When cubic perovskite VSrO3 is calculated with PBEsol, the atomic volume is 11.1 A^3/atom. When VSrO3 (Pm-3m) is measured, the volume is 11.35 Å³/atom (diffraction).

When ZnSiAsP [I212121, No. 24] is calculated with r2SCANh, the formation enthalpy is -0.35 eV/atom.

We ran r2SCAN+U on MgMn2P2O8 [P-1, No. 2] and found that its formation enthalpy is -2.57 eV/atom.

We ran r²SCAN on Zr4GaN3 [P63/mmc, No. 194] and found that its average vacancy-set energy is 1.53 eV.

When CrBi15Y16O48 [P1, No. 1] is calculated with r²SCAN (remark: with spin-orbit coupling), the energy relative to the most stable decomposition products is 90 meV atom⁻¹.

When the (001) face of SnMgP2 [I-42d, No. 122] is calculated with r2SCAN+rVV10, the surface formation energy is 0.98 J m-2.

We ran the study of adsorption in HSE06+D4 (starting from r2SCAN's structures) on the (111) face of BiNiHf [F-43m, No. 216] and found that its H adsorption energy (HSE06+D4) is -0.912 eV.

When allabogdanite (Fe2P) [Pnma] is calculated with r²SCAN, the theoretical band gap is 0.00 eV. Experimentally, Fe2P (P-62m) has a band gap of 0 eV (metallic, no gap).

When SrBiGaTiO6 [R3] is calculated with r2SCAN+U, the modulus of rigidity is 68 GPa and the Young's modulus is 174 GPa.

When the (010) surface of Ge5Te6 [C2/m] is calculated with r²SCAN, the vacuum work function is 4.95 eV.

When the (10-12) surface of Mn5Ge3 [P63/mcm] is calculated with r²SCAN (remark: on (10−12), next to Mn), the r2SCAN NH3* dissociation barrier is 1.29 eV, the r2SCAN activation energy for NH3 dissociation from the gas phase is 0.40 eV, the final-state energy for NH3 dissociation onto adjacent sites (r2SCAN) is -0.04 eV and the r²SCAN transition state energy for dissociative chemisorption of NH3 is 0.402 eV.

We ran r²SCAN on Pd12HfGe3 [P4/mmm, No. 123] and found that its ρ_calc is 11.54 g/cm3, its energy relative to the most stable decomposition products is 68 meV atom⁻¹, its cohesive energy (E_coh) is 4.68 eV/atom and its total density of states (TDOS) at E_F is 0.21 per eV per atom.

When SrNi5As3 [Cmcm] is calculated with r²SCAN, the modulus of rigidity is 56 GPa and the Young's modulus is 148 GPa.

When BaPdSi [P213] is calculated with MS2, the formation enthalpy is -0.62 eV/atom.

We ran HSE06 on BaSrPrNbO6 [P-1] (remark: 4f levels left out) and found that its theoretical minimum direct band gap is 4.73 eV.

We ran r²SCAN on Lu7Y8CoO32 [Cm, No. 8] and found that its atomic volume is 12.3 A^3/atom.

When wurtzite-stannite HgCu2GeS4 is calculated with HSE06 with spin-orbit coupling, the theoretical band gap is 1.18 eV. Experiment gives it a band gap of 1.6 eV (high-temperature orthorhombic).

When TbCsS2 [P63/mmc, No. 194] is calculated with rev-vdW-DF2, the atomic volume is 28.7 A^3/atom.

We ran r²SCAN on VSr2Cl6 [P21/c, No. 14] and found that its atomic volume is 25.3 A^3/atom.

We ran r²SCAN on the (114) surface of Pd12InBi3 [P4/mmm] and found that its r²SCAN adsorption energy of C is 3.002 eV, its CH3 adsorption energy using the regularized-restored SCAN (r²SCAN) functional is 0.86 eV and its r²SCAN adsorption energy difference ΔE_C − ΔE_CH3 is 2.14 eV.

We ran r2SCAN+U on the (110) face of VY3O6 [Cmc21, No. 36] (on: cation) and found that its cation-site NH3 adsorption energy is -1.00 eV.

We ran r2SCAN+rVV10 on MgSr2P2 [Cmc21, No. 36] and found that its formation enthalpy is -1.24 eV/atom.

We ran r2SCAN+rVV10 on CaBaNa [Imma, No. 74] and found that its atomic volume is 49.1 A^3/atom.

We ran r²SCAN on In2Nb5 [I4/mmm, No. 139] and found that its ρ_calc is 8.64 g/cm3, its energy relative to the most stable decomposition products is 21 meV atom⁻¹, its cohesive energy (E_coh) is 5.35 eV/atom and its total density of states (TDOS) at E_F is 0.56 per eV per atom.